First-principles data

With WC, we obtain for epsilon-FeSi a computed smallest direct gap of 0.165 eV. When it is measured, the smallest direct gap is 0.08 eV (single crystal, 4.2 K, infrared reflectivity and THz spectroscopy). With LDA (VWN), we obtain for monoclinic NaAgSc$_2$S$_4$ [C2/m] (at 1 GPa) a computed smallest direct gap of 1.342 eV. With PBE, we obtain for GeSi3O8 [C2] a computed smallest direct gap of 4.852 eV. With PBE, we obtain for orthorhombic Si$_3$Ge$_2$Sn [Imm2] a computed smallest direct gap of 0.191 eV. Calculations on Cs2RbInF6 [Fm-3m] with HSE06@PBE yield a computed smallest direct gap of 7.614 eV. Calculations on tetragonal ZnGa$_2$Se$_4$ [I$\bar{4}$] (lattice fixed to that of CdGa$_2$Se$_4$) with HSE06@PBE yield a computed smallest direct gap of 2.019 eV. Experiment gives unstrained ZnGa2Se4 (defect chalcopyrite, I-4) a band gap of 2.2 eV (298 K, approximate). With r2SCAN, we obtain for tetragonal Sr$_2$ZrPbO$_6$ [P4/mmm] a computed smallest direct gap of 2.990 eV. Calculations on PbTiN2 [P3m1] with r²SCAN+rVV10 yield a computed smallest direct gap of 0.675 eV.